TiNa$_{2}$F$_{6}$ in P$\bar{6}$2m, on the lattice of Na2ZrF6
functional: hybrid DFT (HSE06)
theoretical smallest direct gap: 5.919 eV

SrNaSb in F$\bar{4}$3m, on the lattice of NaSrAs
functional: DD-PBE0
theoretical smallest direct gap: 2.380 eV

BiBaLi in P$\bar{6}$m2
functional: GW (G0W0 from PBE)
theoretical smallest direct gap: 0.781 eV

HfTe$_{2}$ in P6$_{3}$mc, +2% biaxial strain in the (0001) plane, other dimensions held
functional: hybrid DFT (HSE06)
theoretical smallest direct gap: 1.190 eV

TaKO$_{3}$ in Cmmm
functional: MGGAC
theoretical smallest direct gap: 3.448 eV
expt.: TaKO3 (Pm-3m): smallest direct gap 4.35 eV (single crystal, spectroscopic ellipsometry)

Hg$_{3}$BeS$_{4}$ in I$\bar{4}$2m
functional: MS0
theoretical smallest direct gap: 0.779 eV

Zn$_{4}$BeSeTe$_{4}$ in Imm2, +0.75% biaxial strain in the (001) plane
functional: DD-r2SCANH+SOC
theoretical smallest direct gap: 2.450 eV

Ga$_{2}$Zn$_{2}$O$_{5}$ in R3m, +3% biaxial strain in the (10-10) plane, other dimensions held
functional: mBEEF
theoretical smallest direct gap: 1.541 eV

ordered SrAgP$_{0.5}$As$_{0.5}$ in P$\bar{6}$m2, at 1 GPa
functional: hybrid DFT (HSE06)
theoretical smallest direct gap: 0.642 eV

ZrBiCuS$_{4}$ in Imma
functional: hybrid DFT (HSE06)
theoretical smallest direct gap: 1.171 eV

SnPbO$_{3}$ in R$\bar{3}$, at 9 GPa
functional: HSEsol
theoretical smallest direct gap: 3.720 eV
expt.: SnPbO3 (Fd-3m) at ambient pressure: band gap 2.8 eV (powder, UV-vis diffuse reflectance)

Zn$_{2}$CdCa$_{2}$Te$_{5}$ in I$\bar{4}$m2
functional: MS-PBEl
theoretical smallest direct gap: 1.452 eV